We ran r²SCAN on antiperovskite Co3SnC (space group Pm-3m) and found that its shear modulus G is 104 GPa and its elastic modulus (E) is 271 GPa.
We ran r²SCAN on La₃AlO₆ (space group Cmc2₁) and found that its αV/3 at 300 K (r2SCAN, full QHA) is 9.7 ×10⁻⁶ K⁻¹ and its proportion of the positive part of the thermal expansion coefficient α at 300 K cancelled by phonons with Grüneisen parameter γ < 0, from the r2SCAN functional is 0.00 %.
In the lab, As2Se3 (P21/c) shows a volume of 25.62 Å³/atom (diffraction). When arsenic triselenide (space group R-3m) is calculated with vdW-DF-cx, the V/N is 22.5 Å3/atom.
When Y₂Ru (space group Pnma) is calculated with r²SCAN, the V/N is 24.1 Å3/atom.
When Zr₆FeGa₂ (space group P-62m) is calculated with r²SCAN, the formation energy per atom is -0.35 eV/atom.
When ordered K₀.₂Na₀.₈Cl (space group R-3m) is calculated with r2SCAN+rVV10, the volumetric mass density is 2.21 g cm⁻³, the energy above the convex hull of competing phases is 11 meV atom⁻¹ and the cohesive energy per atom is 3.37 eV/atom.
We ran r²SCAN on pyrochlore La₂Ir₂O₇ (remark: the magnetic order is undecided) and found that its magnetic moment per atom is 0.12 μB/atom.
We ran HSE06 on Sr₂Fe(CN)₂ (space group Ibam) and found that its calculated electronic band gap is 1.46 eV.
We ran AFQMC on cohesion (with the RPA's size correction) on K2LiInF6 (space group Fm-3m) and found that its cohesive energy from auxiliary-field quantum Monte Carlo is 4.142 eV/atom and its correlation fraction of the cohesive energy (E_coh^corr/E_coh) is 29 %.
When Mg2BiN (space group Imma) is calculated with r2SCAN+rVV10, the formation energy per atom is -0.49 eV/atom.
When Th₂TiAl₃ (20-25) (space group R-3m) is calculated with r²SCAN, the surface energy is 1.58 J/m2.
When ordered Hg₀.₅Cd₀.₅O (space group C2/m) is calculated with G₀W₀@r2SCAN (with r2SCAN's spin-orbit coupling added), the calculated minimum direct band gap (G0W0+SOC) is 2.06 eV and the calculated energy difference between the lowest direct and fundamental quasiparticle gaps (G₀W₀ including spin–orbit coupling) is 0.03 eV.
We ran r2SCAN+rVV10 on CsNdCdTe₃ (010) (space group Cmcm) and found that its surface energy is 0.28 J/m2.
We ran r²SCAN on CaCo₂As₂ (space group I4/mmm) (remark: not an altermagnet) and found that its degree of spin polarisation of a current flowing in the best direction is 0.00 %, its largest altermagnetic band splitting is 0.00 eV and its mean altermagnetic spin-splitting energy ⟨ΔE⟩ is 0.000 eV.
We ran r2SCAN+rVV10 on Y₂SiSe (space group I4₁/amd) and found that its bulk elastic modulus is 75 GPa.
When Ca₄Ti₄O₁₁ (1-10) (space group P1) is calculated with r²SCAN, the surface energy is 1.16 J/m2.
We ran r²SCAN on Ba₄Ta₄O₁₁ (space group P4/mmm) and found that its shear modulus G is 93 GPa and its elastic modulus (E) is 236 GPa.
We ran r2SCAN+U on TmCrF₆ (space group Fm-3m) (remark: 4f moments left out) and found that its magnetic moment per atom is 0.00 μB/atom.
When Ti₅S₈ (space group C2/m) is calculated with r²SCAN, the V/N is 18.1 Å3/atom.
We ran PBEsol+DMFT at 600 K with a fixed double counting on Fe₅B (space group P-6m2) and found that its relative DMFT spectral weight of the magnetic ions at the poorer gap edge (taken as 0 for no gap or a gap set by a wide band) is 0.00 % and its mean persistent Fe moment (DMFT) is 1.26 Bohr magnetons.
When Ti₄O₃N (space group Pm-3m) is calculated with r²SCAN, the bulk elastic modulus is 229 GPa.
We ran r2SCAN+U on Sr₂FeAlO₆ (space group P4/mmm) and found that its shear modulus G is 102 GPa and its elastic modulus (E) is 252 GPa.
When Li₄Ti₇O₁₆ (space group Pnnm) is calculated with r2SCAN+DMFT at 600 K, the relative contribution of one type of magnetic ion to the states at the poorer band edge (DMFT) is 0.00 %.
We ran r²SCAN on Ba₂O(SO₄) (space group I4/mcm) and found that its volumetric mass density is 4.27 g cm⁻³, its energy above the convex hull of competing phases is 193 meV atom⁻¹ and its cohesive energy per atom is 4.99 eV/atom.
We ran r2SCAN+DMFT at 600 K with U = 4 eV on MgMo2O4 (space group Fd-3m) (u: 4.0, double counting: following, bands: r2scan, kelvin: 600) and found that its relative DMFT spectral weight of the magnetic ions at the poorer gap edge (taken as 0 for no gap or a gap set by a wide band) is 0.00 %.
When hexagonal Mg₂Ni (10-11) (no spin) is calculated with r²SCAN, the work function Φ is 3.66 eV.
When La₃V₂N₆ (space group I4/mmm) is calculated with r²SCAN, the shear modulus G is 87 GPa and the elastic modulus (E) is 223 GPa.
We ran the RPA on formation and cohesion (on r2SCAN's orbitals) on HfMnFe₄ (space group F-43m) (remark: from α-Mn) and found that its ACFDT-RPA formation energy is -0.159 eV/atom.
We ran r²SCAN on Ta₂TeSe₂ (space group P2₁/m) and found that its magnetic moment per atom is 0.00 μB/atom.
When CaCTeO₅ (space group Pbca) is calculated with diffusion Monte Carlo on cohesion (with LDA's fixed nodes, against r2SCAN), the diffusion Monte Carlo correction to the cohesive energy is -0.14 eV/atom.
When Ge₃As₂P (space group C2/m) is calculated with an optimally tuned hybrid (PBE-based, with a spin-orbit correction), the offset of the lowest direct gap above the band gap, calculated with the optimally tuned hybrid is 0.11 eV.
We ran r²SCAN on L12 FePd3 (space group Pm-3m) (transition: Curie) and found that its magnetic disordering energy is 107 meV per spin, its retention of local moment size upon spin disordering is 101 % and its pressure difference Δp (magnetically disordered minus ordered) is 0.1 GPa.